Sc6ZnIn [P4/mmm, tetragonal], neutral missing indium atom, 32-atom supercell
functional: r²SCAN+SOC
density of states within about 0.4 eV of the Fermi energy: 1.405 states/eV per atom

K2HfPoO6 [Fm-3m, cubic], neutral missing potassium atom, 30-atom supercell
functional: r2SCAN
calculated largest gap near E_F: 2.729 eV
calculated HOMO-LUMO gap: 0.000 eV

PtTe [R-3m, rhombohedral], vanadium replacing platinum, substituted fraction x = 1/14
functional: r²SCAN+rVV10
density of states within about 0.4 eV of the Fermi energy: 0.459 states/eV per atom

InGa6As7 [Imm2, orthorhombic], antimony replacing arsenic (site 4 of 4), substituted fraction x = 1/14
functional: HSE06
calculated largest gap near E_F: 1.035 eV
calculated HOMO-LUMO gap: 1.035 eV

ScCuSe2 [P3m1, trigonal], (11-20)-oriented surface, film thickness 3.9 Å
functional: HISS
electron affinity χ: 3.5 eV

K2FeCuC6N6 [P-1, triclinic], neutral missing potassium atom, 32 atoms per supercell, pure elements as reference
functional: MS0
remark: doubtful: it includes the strain energy of another functional's geometry
ΔE_f: 4.2 eV

HfZr5GaSb2 [Amm2]
functional: PET-MAD-S 1.6 (machine-learned potential)
heat of formation: -0.7 eV per atom

Cs2HgF6 [Fm-3m, cubic], (110)-oriented surface, film thickness 9.6 Å
functional: PBEsol
vacuum work function: 7.2 eV

CrSnO4 [I-4m2, tetragonal]
functional: r²SCAN+rVV10
density of states within about 0.2 eV of the Fermi energy: 0.113 states/eV per atom
spin polarization near the Fermi level: 100 %
largest local spin magnetic moment μ_spin: 1.948 Bohr magnetons

Pt2TiPdSiGe [P4mm, tetragonal]
functional: MVS
density of states within about 0.4 eV of the Fermi energy: 0.621 states/eV per atom

Y6Bi5Te [C2/m], (010) surface, 13.2 Å film
functional: r2SCAN
vacuum work function: 3.7 eV

Fe2Pd6Au [Fmmm, orthorhombic]
functional: r2SCAN
magnetization M: 0.9 μ_B/atom

ZnIn8 [I4/mmm, tetragonal]
functional: PBEsol
cell parameter a: 9.847 Å
lattice constant c: 4.466 Å
crystal density: 7.545 g/cm3
avg. NN distance r_NN: 3.175 Å
minimum interatomic distance: 3.161 Å

CaCo2Si2N [I4/mmm, tetragonal], (100)-oriented surface, film thickness 5.5 Å
functional: PBEsol
density of states within about 0.2 eV of the Fermi energy: 0.726 states/eV per atom

Ca2ZnO3 [Cmc2_1, orthorhombic], (110)-oriented surface, film thickness 11.2 Å
functional: HSE12s
remark: doubtful: the cells may differ in a second way, such as a distortion that only some of them made, so their differences needn't come from the stated change
ionisation energy: 4.6 eV

MgAlGaTe4 [C2, monoclinic]
functional: B3PW91
calculated VBM–CBM gap: 2.7 eV

YPd2Zn4 [P4_2/mnm, tetragonal], (100)-oriented surface, film thickness 7.3 Å
functional: TASK
remark: doubtful
density of states within about 0.2 eV of the Fermi energy: 0.498 states/eV per atom

HfNbSn [I4/mmm], (001) surface, 15.2 Å film
functional: LDA
calculated VBM–CBM gap: 0.0 eV

HfCoPtIn [R3m, rhombohedral], germanium replacing indium, substituted fraction x = 1/8
functional: HSE12s
density of states within about 0.4 eV of the Fermi energy: 0.115 states/eV per atom
net spin magnetization integrated over the cell: 0.005 Bohr magnetons
largest local spin magnetic moment μ_spin: 1.954 Bohr magnetons

Mn3B2 [P4/mbm, tetragonal]
functional: PET-OMat-S (machine-learned potential)
frequency of the lowest Γ-point optical mode (negative values denote imaginary frequencies): 200.4 cm⁻¹

InBr3 (indium(III) bromide) [C2/m, monoclinic]
functional: rev-vdW-DF2
mean atomic volume: 32 Å³/atom
experiment: volume 30.33 Å³/atom (diffraction)

SrAg6In4 [P3, trigonal], germanium replacing indium (11-fold site), substituted fraction x = 1/12
functional: PET-OMAD-S (machine-learned potential)
ΔE_sub: 0.3 eV

CdI2 (cadmium iodide) [P-3m1, trigonal], indium replacing cadmium (site 3 of 3), substituted fraction x = 1/12
functional: LDA
remark: doubtful: the moment doesn't fit the electron count, so bands are partly filled on this k-mesh
net spin magnetization integrated over the cell: 0.555 Bohr magnetons
largest local spin magnetic moment μ_spin: 0.174 Bohr magnetons

Bi2IBr5 [P1, triclinic]
functional: rVV10
isotropic shear modulus μ (Hill approximation): 6.20 GPa
Young's modulus E in the Hill approximation: 16.09 GPa
maximum zone-centre vibrational frequency of the computational cell: 154.2 cm⁻¹
mixing energy relative to BiBr3 and BiI3 in the R-3 structure: 2.791 meV atom⁻¹
ν_H: 0.298